Q: What does DFT-LDA give for cuprite copper(I) oxide (+1.2% biaxial strain in the (001) plane)?
A: The calculated smallest valence-to-conduction band gap at the same k-point is 0.535 eV.
Measurements on unstrained Cu2O (Pn-3m) find a band gap of 2.17 eV (0 K).

Q: What does GGA-PBEsol give for γ-copper(I) bromide (+2% uniaxial strain along [111])?
A: The atomic volume is 21.9 A^3/atom.
Experimentally, unstrained CuBr (F-43m) has a volume of 23.03 Å³/atom (diffraction).

Q: What does GGA-PBEsol give for ZrO$_{2}$ (zirconium dioxide) (Pbcn)?
A: The length of lattice vector a is 4.859 Å, the b is 5.827 Å, the lattice parameter c is 16.07 Å, the ρ is 5.397 g/cm3 and the ⟨d$_{NN}$⟩ is 2.076 Å.
In the lab, ZrO2 (monoclinic, P21/c) shows a density of 5.7 g/cm³.

Task: estimate the revTPSS result for PaN (P63/mmc).
Answer: atomic volume 15.1 A^3/atom

Task: estimate the GGA-PBEsol result for SnTiSr$_{2}$O$_{6}$ (P4/mmm).
Answer: length of lattice vector a 3.985 Å, lattice parameter c 7.939 Å, ρ 5.767 g/cm3 and ⟨d$_{NN}$⟩ 2.124 Å

Task: estimate the MACE-MPA-0 (machine-learned potential) result for 24R-silicon carbide (+1.2% biaxial strain in the (0001) plane).
Answer: atomic volume 10.8 A^3/atom
When unstrained SiC (24-layer polytype, R3m) is measured, the volume is 10.37 Å³/atom (diffraction).

Q: What does GGA-PBE give for ZnCuO$_{2}$ (P3m1)?
A: The atomic volume is 12.1 A^3/atom.

Q: What does GGA-PBEsol give for CSi$_{3}$O$_{8}$ (Cmmm)?
A: The compression modulus is 247 GPa.

Q: What does rSCAN give for Sn$_{2}$WZrS$_{4}$ (P$\bar{6}$m2) (+2.25% biaxial strain in the (0001) plane)?
A: The calculated bandgap is 0.00 eV.

Q: What does GGA-PBE give for Fe2CoPt (Amm2)?
A: The length of lattice vector a is 7.238 Å, the b is 3.778 Å, the lattice parameter c is 11.20 Å, the ρ is 11.90 g/cm3, the ⟨d$_{NN}$⟩ is 2.543 Å and the minimum first-shell distance around Co is 2.492 Å.

Task: estimate the SevenNet-l3i5 (machine-learned potential) result for AgHgN (P-6m2).
Answer: heat of formation 0.86 eV atom⁻¹

Q: What does PET-OMat-S (machine-learned potential) give for Al$_{2}$AsSb (P$\bar{4}$m2)?
A: The atomic volume is 26.8 A^3/atom.

Q: What does GGA-PBE give for a sheet of SnScSbSe4 (remark: doubtful)?
A: The ionization energy is 4.96 eV.

Task: estimate the GGA-PBEsol result for Sr2HfTiO6 (P4/mmm) (+2.4% uniaxial strain along [001], other dimensions held).
Answer: strain energy E$_{s}$ 7.218 meV atom⁻¹ and uniaxial normal stress (compression negative) 7.581 GPa

Q: What does GGA-PBEsol give for MgZnSe2 (R3m)?
A: The atomic volume is 24.2 A^3/atom.

Q: What does GGA-PBEsol give for O3-type VNaS$_{2}$ (on the lattice of NaCrS2) (remark: without LO-TO splitting)?
A: The highest optical phonon frequency at Γ is 308 cm-1.